Simulation summary

| Crystal | Space group | Method | Remark | Result | experiment |
|---|---|---|---|---|---|
| Pd7Bi3 | #12 | r²SCAN | - | nearest-neighbour Pd–Bi distance 2.79 Å; nearest-neighbour spacing d(Pd–Pd) 2.88 Å | - |
| Rb2LiLa(BO3)2 | #14 | r²SCAN | - | avg. Bader vol. (Rb) 25.3 Å³; avg. Bader vol. (Li) 2.9 Å³; avg. Bader vol. (La) 18.5 Å³; avg. Bader vol. (B) 1.7 Å³; avg. Bader vol. (O) 17.4 Å³ | - |
| Rb2PtF4 | #123 | HSE06 | - | calculated Eg 4.05 eV | - |
| Hg5At2 | #12 | r²SCAN+rVV10 | - | EFG Vzz (At) 107 ×10²¹ V/m²; η of the EFG at At 0.25 | - |
| Ba5AgSi2 | I4/mcm | r²SCAN | - | N(EF) 0.66 per eV per atom | - |
| CePdAl3 | I4mm | r²SCAN | - | atomic volume 19.9 A^3/atom | - |
| CsNaSeCl6 | #149 | r²SCAN+rVV10 shifted to the HSE06 gap | - | long-wavelength refractive index 1.90; optical dielectric constant 3.61; index of refraction at 589 nm 2.00; long-wavelength birefringence 0.007; birefringence value (Δn) at λ = 589 nm 0.005; Abbe no. 11 | - |
| NiRh4Zn2Sn | P4/mmm | r²SCAN | - | Ni-3d N(EF) per eV per Ni atom 0.44; Rh-4d N(EF) per eV per Rh atom 0.26; Zn-3d N(EF) per eV per Zn atom 0.007; Sn-5s N(EF) per eV per Sn atom 0.026; Sn-5p N(EF) per eV per Sn atom 0.10 | - |
| SiO2 (silicon(IV) oxide) | #180 | GW (G0W0@r²SCAN) | - | calculated smallest direct band-gap energy Eg,dir 9.69 eV; renormalisation factor Z at the valence-band maximum 0.82; quasiparticle renormalization factor Z at the CBM 0.88 | SiO2 (P42/mnm): optical gap = 8.75 eV (single crystal, 290 K, optical absorption threshold) |
| UOF4 (uranium tetrafluoride oxide) | #160 | r²SCAN | - | enthalpy of formation -3.46 eV atom⁻¹ | UOF4 (phase not stated): formation enthalpy = -1924.6 kJ/mol (298.15 K) |
| Ca2Au2Al6Si3 | #107 | r²SCAN | metallic, and in good metals electrons carry most of the heat | K/G 2.43; speed of sound (longitudinal) 5.26 km/s; transverse sound velocity 2.71 km/s; average sound speed v_avg 3.03 km/s; θD 339 K; glass limit of κ_lat 0.84 W m-1 K-1 | - |
| Zr2Rh3In2 | #166 | r²SCAN | - | number of electrons in occupied 5p states per In atom 2.2; barycentre of the filled part of the In 5p band referenced to the Fermi energy -3.26 eV | - |
| LaNb6Sn5 | #166 | r²SCAN | - | N(EF) 0.44 per eV per atom | - |
| Ni8IrPt2 | #2 | r²SCAN | - | number of electrons in occupied 3d states per Ni atom 8.8; barycentre of the filled part of the Ni 3d band referenced to the Fermi energy -2.24 eV; number of electrons in occupied 5d states per Ir atom 8.1; barycentre of the filled part of the Ir 5d band referenced to the Fermi energy -3.46 eV; number of electrons in occupied 5d states per Pt atom 9.0; barycentre of the filled part of the Pt 5d band referenced to the Fermi energy -4.13 eV | - |
| HfNb5Mo6 | Immm | r²SCAN | - | reflectance (λ = 450 nm) 55 %; reflectance (λ = 550 nm) 54 %; reflectance (λ = 633 nm) 56 %; reflectance (λ = 650 nm) 57 % | - |
| CsTi3O(PO4)(P2O7)2 | #8 | r²SCAN | - | avg. Bader vol. (Cs) 38.0 Å³; avg. Bader vol. (Ti) 6.8 Å³; avg. Bader vol. (P) 2.8 Å³; avg. Bader vol. (O) 16.1 Å³ | - |
| Lu2PoS2 | Immm | r²SCAN+rVV10 shifted to the HSE06 gap | - | calculated onset energy in excess of the band gap Eg 0.36 eV; threshold energy for direct absorption of 10 per micrometer 2.61 eV; linear absorption coefficient (direct transitions, 589 nm) 0.00 per μm; ideal solar conversion efficiency of a 0.5 micron thick PV cell without phonon-assisted absorption 11.7 % | - |
| Sc2MgIr5B2 | #127 | r²SCAN | - | N(EF) 0.31 per eV per atom | - |
| SrLaNb2O8 | #82 | r²SCAN | - | nearest-neighbour Nb–O distance 1.86 Å; nearest-neighbour La–O distance 2.50 Å; nearest-neighbour Sr–O distance 2.55 Å | - |
| AcPO4 | #14 | HSE06 | - | calculated Eg 7.48 eV | - |
| BiCuOS (bismuth copper oxysulfide) | #129 | r²SCAN shifted to the HSE06 gap+SOC | - | n(E ⊥ c) at 589 nm 3.92; nc(589 nm) 3.91 | - |
| Sc4Sn2N | #139 | r²SCAN | - | elastic modulus c11 177 GPa; elastic modulus c12 41.8 GPa; elastic modulus c13 47.6 GPa; elastic modulus c33 173 GPa; elastic modulus c44 27.8 GPa; elastic modulus c66 72.4 GPa | - |
| LiI·H2O | #51 | r²SCAN+rVV10 | - | number of electrons in occupied 2p states per O atom 5.1; oxygen 2p band centre (filled states only, valence band top at zero) -5.81 eV; number of electrons in occupied 1s states per H atom 0.4; hydrogen 1s band centre (filled states only, valence band top at zero) -8.25 eV; number of electrons in occupied 5p states per I atom 5.7; iodine 5p band centre (filled states only, valence band top at zero) -1.18 eV | - |
| ZnBe3O4 | #121 | r²SCAN | - | elastic modulus c11 312 GPa; elastic modulus c12 150 GPa; elastic modulus c13 155 GPa; elastic modulus c33 275 GPa; elastic modulus c44 156 GPa; elastic modulus c66 155 GPa | - |